First-principles data

Crystal; Symmetry; Case; Method; Remark; Computed band gap [eV]; measured
BaAg₅Ga₂(010) surface; No. 71; 3.8 Å thick layer; HSE06; -; 0.00; -
Ru2Co3; -; (001) film, about 13 Å thick ({110} on the underlying cubic axes); PBEsol; -; 0.00; -
GaSn₂Sb; No. 122; -; HSE06; -; 0.00; -
BaCuSi(001) surface; No. 198; 13.1 Å thick layer; HSE06; -; 0.00; -
CuTaVO₆; No. 1; -; HSE06; "not the ground state; doubtful: the cells may differ in a second way, such as a distortion that only some of them made, so their differences needn't come from the stated change"; 2.87; -
RhIn2; -; (10-10) film, about 13 Å thick, with Mg for the outermost In; PBEsol; -; 0.00; -
BaPt4Si4; I4/m; (001) surface, 9.2 Å film; HSE06; -; 0.00; -
ordered AlP₀.₅Sb₀.₅(112̄0) surface; No. 160; 10.3 Å thick layer; HSE06; -; 1.04; -
GeTe₂; No. 122; -; HSE06; -; 0.24; GeTe2 (cubic): optical gap 0.7 eV (film, annealed at 200 °C, crystallised, some Te-Te bonds, Tauc plot)
Pt₃Cu₂In(010) surface; No. 65; 18.1 Å thick layer; BEEF-vdW; -; 0.00; -
Bi2InO4F; C2/m; (010) surface, 8.5 Å film; HSE06; -; 2.85; -
ordered Ba₀.₅Ca₀.₅(100) surface; No. 129; 14.0 Å thick layer; r2SCAN; -; 0.00; -
ZnWO₄; No. 14; -; r2SCAN+rVV10; -; 1.03; -
SrMgZnGa₂(100) surface; No. 119; 4.4 Å thick layer; HSE12s; -; 0.00; -
EuAgSeF(100) surface; No. 129; 10.2 Å thick layer; HSE06; doubtful; 0.91; bulk EuAgSeF (P4/nmm): band gap 2.11 eV (powder, diffuse reflectance spectroscopy)
Nb4VGa3; I4/mcm; (100) surface, 10.1 Å film; HISS; -; 0.00; -
TiV3; Cmcm; (010) surface, 8.6 Å film; PBEsol; -; 0.00; -
CsLiCdSe₂; No. 119; -; N12; -; 1.72; -
HfTa₄C₅(110) surface; No. 87; 10.0 Å thick layer; HSE06; -; 0.00; -
Ni₃Cu; No. 44; -; HSE06; -; 0.00; -
Ga₂Al₂BAs₅(112̄0) surface; No. 160; 3.9 Å thick layer; r2SCAN; -; 1.90; -
Na₉TaV₂Te₁₂; No. 156; -; r2SCAN+D3(BJ)-ATM; -; 0.44; -
MgNbCo2; Fm-3m; -; rVV10+SOC; -; 0.00; -
TaMoSe4; Pm; sheet, 2 layers; HSE06+D3(BJ); -; 0.00; -